DFT results

We ran r2SCAN+rVV10 on rock-salt terbium monotelluride and found that its volume per atom is 28.9 Å³ per atom. Measurements on it find a volume of 28.51 Å³/atom (diffraction).